Q: What does rev-vdW-DF2 give for rhombohedral Ag17La2 (R-3m)?
A: The calculated band gap is 0.00 eV.

Experimentally, MoSSe (P3m1) has a band gap of 1.96 eV (film, 1 layer, 13 K, scanning tunnelling spectroscopy).
Q: What does HSE06@PBE give for hexagonal MoSSe (P-6m2) (sheared by +1.8% between the [1-100] and [11-20] axes)?
A: The calculated band gap is 1.20 eV.

Task: estimate the MACE-MPA-0 (machine-learned potential) result for Sc2O3 (R-3).
Answer: energy relative to the R-3c phase 53.68 meV per atom

Experiment gives SiO2 (P42/mnm) an optical gap of 8.75 eV (single crystal, 290 K, optical absorption threshold).
Task: estimate the HSE06@PBE result for hexagonal SiO2 (P6322).
Answer: calculated E_g^dir 7.286 eV